Q: What does r²SCAN give for the (11-20) facet of HfZrCN (R3m) (9.8 Å thick) (remark: doubtful: it includes the strain energy of another functional's geometry)?
A: The surface energy per unit area is 3.32 J/m^2.

Q: What does PBEsol give for neutral In<sub>Ga</sub> (site 3 of 4) in InGa<sub>4</sub>AlN<sub>6</sub> (P3m1) (supercell size: 36 atoms, reference: pure elements) (remark: doubtful: it includes the strain energy of another functional's geometry)?
A: The formation enthalpy is 1.16 eV.

Task: estimate the PET-OMat-S (machine-learned potential) result for the (11-20) facet of ordered Ga<sub>0.5</sub>Al<sub>0.5</sub>N (P3m1) (4.8 Å thick).
Answer: surface energy per unit area 2.02 J/m^2

Q: What does PBE give for ordered Ba<sub>0.5</sub>Ca<sub>0.5</sub>Si<sub>2</sub> (C222<sub>1</sub>)?
A: The DOS within ~0.4 eV of E<sub>F</sub> is 0.225 states/eV per atom.

Task: estimate the PET-OMAD-S (machine-learned potential) result for the (001) facet of chlorargyrite (AgCl) (10.9 Å thick).
Answer: surface energy per unit area 0.18 J/m^2

Experimentally, GaTe0.5Se0.5 (alloy, monoclinic, C2/m) has a band gap of 1.8 eV (nanostructure, photoluminescence).
Q: What does HSE06@PBE give for a sheet of Ga2TeSe (P3m1) (4 layers)?
A: The calculated band gap E<sub>g</sub> is 1.21 eV.

Q: What does PBEsol give for Lu<sub>3</sub>TaO<sub>7</sub> (C222<sub>1</sub>)?
A: The calculated band gap E<sub>g</sub> is 3.26 eV.

Q: What does PBE give for a neutral Ge-on-Te antisite in alpha-GeTe (R3m) (32-atom cell)?
A: The average nearest-neighbor outward relaxation at the defect site is -0.317 Å and the maximum host-atom displacement is 0.326 Å.